formula	symmetry	case	theory	remark	result	experiment
tetragonal intermetallic WPt3Cu2	P4/mmm	(101) face, slab thickness = 5.4 Å	DFT (LDA)	-	density of states within about 0.2 eV of the Fermi level 0.748 states/eV per atom	-
tetragonal intermetallic Sc2HfIr9	P4/mmm	neutral Ir on the Sc site (IrSc), 24 atoms per supercell, pure elements as reference	GAM	doubtful: it includes the strain energy of another functional's geometry	formation energy 1.39 eV	-
hexagonal intermetallic SrPtZn	P63/mmc	(11-20) face, slab thickness = 4.3 Å	DFT-PBEsol	-	theoretical band gap 0.00 eV	-
tetragonal intermetallic Fe2Al	I4/mmm	(100) face, slab thickness = 7.2 Å	MEAM (force field)	-	surface energy 2.18 J/m2	-
In7GaSb8	Pmm2	neutral H interstitial, 32-atom cell, from the pure elements	DFT-HSE06	doubtful: it includes the strain energy of another functional's geometry	formation energy 1.36 eV	-
triclinic La6SnP2Se3	P-1	-	HISS	-	density of states within about 0.4 eV of the Fermi level 0.283 states/eV per atom	-
rhombohedral intermetallic HfZn3Ga3	R-3m	Pb replacing Ga (PbGa), on 1 of 12 sublattice sites	r2SCAN+SOC	doubtful: it includes the strain energy of another functional's geometry	substitution energy 0.97 eV	-
Ti6O	Cmmm	(100) surface, 8.8 Å film	DFT-r2SCAN	-	mean distance to the nearest neighbour 2.183 Å; distance between the film's outermost nuclei 7.227 Å; shortest distance between two atoms 2.048 Å	-
YPtAuIn	F-43m	neutral Pt-on-Y antisite, 32-atom cell	DFT-r2SCAN	-	mean outward shift of the defect site's first shell of neighbours -0.199 Å; largest shift of a host atom 0.217 Å	-
monoclinic magnesium cadmium zinc sulfide (Mg2Cd2ZnS5)	Cm	Ga replacing Cd (GaCd) (site 1 of 2), x_Ga = 25%	DFT-r2SCAN	-	lattice constant a 13.28 Å; lattice constant b 4.013 Å; lattice constant c 9.877 Å; mean distance from the doped site to its 4 nearest neighbours 2.461 Å; change in volume per atom -0.329 %	-
orthorhombic tantalum oxide (Ta2O5)	Pmmn	Si replacing O (SiO) (site 1 of 3), x_Si = 10%	DFT-PBEsol	doubtful	net spin moment of the cell 0.466 μB; largest spin moment on one atom 0.177 μB	-
monoclinic intermetallic Rh2CuAl8	C2/m	Si replacing Al (SiAl) (13-fold site), on 1 of 24 sublattice sites	SevenNet-l3i5 (machine-learned potential)	-	substitution energy 0.51 eV	-
trigonal tantalum niobium chromium carbide (Ta3Nb2CrC6)	P3m1	-	DFT-HSE06	-	density of states within about 0.4 eV of the Fermi level 0.245 states/eV per atom; spin polarisation near the Fermi level -9.77 %; largest spin moment on one atom 2.503 μB	-
monoclinic YHOS	P21/m	(010) face, slab thickness = 7.7 Å	DFT-PBEsol	-	electron affinity 2.25 eV	-
cubic hafnium vanadium carbide (Hf3VC4)	Pm-3m	-	BEEF-vdW	-	density of states within about 0.4 eV of the Fermi level 0.367 states/eV per atom	-
tetragonal tin titanium oxide (Sn2TiO4)	P42/mbc	Li replacing Sn (LiSn), on 1 of 8 sublattice sites	optPBE-vdW	-	theoretical widest gap near the Fermi level 0.844 eV; theoretical gap between filled and empty levels 0.000 eV	Sn2TiO4 (P42/mbc): optical gap 1.5 eV (roughly, the onset of the photovoltage, at an unstated temperature, by surface photovoltage spectroscopy, on a powder)
orthorhombic hafnium molybdenum oxide (HfMoO4)	Cmmm	neutral Hf monovacancy (VHf), 24-atom simulation cell	TM	-	density of states within about 0.4 eV of the Fermi level 0.171 states/eV per atom; spin polarisation near the Fermi level 83.34 %; net spin moment of the cell 4 μB; largest spin moment on one atom 0.935 μB	-
monoclinic intermetallic Ag9PdCu6	Pm	two dopants in close proximity	r2SCAN+SOC	-	density of states within about 0.4 eV of the Fermi level 0.271 states/eV per atom	-
cubic intermetallic NbCo4Al	F-43m	Ta replacing Nb (TaNb), on 1 of 4 sublattice sites	DFT-r2SCAN	-	density of states within about 0.4 eV of the Fermi level 0.958 states/eV per atom; spin polarisation near the Fermi level -48.94 %; net spin moment of the cell 23.3 μB; largest spin moment on one atom 1.662 μB	-
rhombohedral iron rhodium silicide (FeRh4Si2)	R-3m	(10-11) face, slab thickness = 3.5 Å	vdW-DF-C09	-	work function 4.39 eV	-
tetragonal intermetallic V2Co	I4/mcm	-	DFT-HSE06	-	volume 12.2 Å³/atom	-
rhombohedral barium thorium antimonide (BaThSb2)	R-3m	(11-20) face, slab thickness = 9.2 Å	DFT-HSE06	-	electron affinity 3.02 eV	-
orthorhombic RbB2NbO6	Pmn21	-	DD-RSH-CAM	-	theoretical widest gap near the Fermi level 6.637 eV; theoretical gap between filled and empty levels 6.637 eV	-
MnCoO4	Imma	(110) surface, 8.0 Å film	HISS	-	net magnetic moment 0.67 μB/atom	-